Computed values

When TiPtSe4 (P-3m1) is calculated with GFN1-xTB (tight binding) (remark: doubtful: it relaxed to a cell whose proportions differ from the given one's by over 8%), the lowest optical phonon at the zone centre (negative if imaginary) is -84.92 cm⁻¹.
When Rb₂SnSb₂ (#72) is calculated with DD-RSH-CAM, the calculated smallest direct gap is 1.576 eV.
We ran EAM (force field) on Pd₂AgCu₃ (#70) and found that its bulk modulus is 143 GPa.
When AgSnBi₂Te₄ (#10) is calculated with PET-MAD-S 1.6 (machine-learned potential), the volume is 31.5 Å³/atom.
We ran PET-OMat-S (machine-learned potential) on Zr₃TiSe₈ (#65) (uniaxial strain ∥ [010]: +3%) and found that its energy relative to the unstrained cell is 8.025 meV/atom and its uniaxial stress, positive in tension is 3.199 GPa.
We ran vdW-DF-C09 on In₂AgAu₃Sn₃ (#156) (remark: doubtful) and found that its density of states within about 0.2 eV of the Fermi level is 0.302 states/eV per atom.
Measurements on C5FeO5 (C2/c) at ambient pressure find a volume of 16.01 Å³/atom (diffraction). We ran MACE-MPA-0+D3(BJ) (machine-learned potential) on C₅FeO₅ (#15) (external pressure of 6 GPa) (remark: doubtful: it relaxed to a cell whose proportions differ from the given one's by over 8%) and found that its volume is 12.4 Å³/atom.
When SrCaAu2Ga2 (P-3m1) (-1% uniaxial strain along [0001]) is calculated with PBEsol (remark: doubtful: the k-mesh, or the interpolation on it, may be too coarse), the density of states within about 0.2 eV of the Fermi level is 0.560 states/eV per atom.
We ran PBEsol on rocksalt ZrN (#225) and found that its density of states within about 0.2 eV of the Fermi level is 0.325 states/eV per atom and its mean Fermi velocity is 10.39 10⁵ m/s.
When full-Heusler FeCo₂Ge ((110) plane strained biaxially by -3%, remaining dimensions unchanged) is calculated with r²SCAN, the calculated band gap is 0.00 eV.
When Mg₄CdHgSe₆ (#1) is calculated with MACE-MPA-0 (machine-learned potential), the volume is 28.2 Å³/atom.
We ran MACE-MPA-0 (machine-learned potential) on CoCu₃In₄ (#123) (remark: doubtful: it relaxed to a cell whose proportions differ from the given one's by over 8%) and found that its lowest optical phonon at the zone centre (negative if imaginary) is 38.42 cm⁻¹.